PdAs2 (Pa-3): theory against experiment

### Volume
| source | value | notes |
|---|---|---|
| lab | 17.87 Å³/atom | diffraction |
| lab | 17.81 Å³/atom | diffraction |
| r2SCAN meta-GGA | 18.26 Å³/atom | calculated |
| MACE-MPA-0 (machine-learned potential) | 18.76 Å³/atom | calculated |
| SevenNet-0 (machine-learned potential) | 18.87 Å³/atom | calculated |
| the RPA on the volume (on r2SCAN's orbitals) | 18.18 Å³/atom | calculated |
| PET-OMAD-S (machine-learned potential) | 17.94 Å³/atom | calculated |
| GAM | 19.86 Å³/atom | calculated |
| DFT (PBEsol) | 17.9 Å³/atom | calculated |
| PET-OMat-S (machine-learned potential) | 18.68 Å³/atom | calculated |
| PET-MAD-S 1.6 (machine-learned potential) | 18.48 Å³/atom | calculated |
| r2SCAN+rVV10 | 18.06 Å³/atom | calculated |
| WC | 18.32 Å³/atom | calculated |
| DFT (PBE) | 18.68 Å³/atom | calculated |
| DFT-LDA | 17.47 Å³/atom | calculated |

### Lattice constant a
| source | value | notes |
|---|---|---|
| lab | 5.97 Å | C2 (pyrite type) |
| lab | 5.984 Å | pyrite, 298 K |
| r2SCAN meta-GGA | 6.027 Å | calculated |
| DFT (PBE) | 6.075 Å | calculated |
| DFT-LDA | 5.95 Å | calculated |
| DFT (PBEsol) | 5.986 Å | calculated |

### Density
| source | value | notes |
|---|---|---|
| lab | 7.935 g/cm³ | pyrite, 298 K |
| r2SCAN+rVV10 | 7.86 g/cm³ | calculated |
| r2SCAN meta-GGA | 7.77 g/cm³ | calculated |
| DFT (PBEsol) | 7.893 g/cm³ | calculated |
| DFT (PBE) | 7.584 g/cm³ | calculated |
| DFT-LDA | 8.081 g/cm³ | calculated |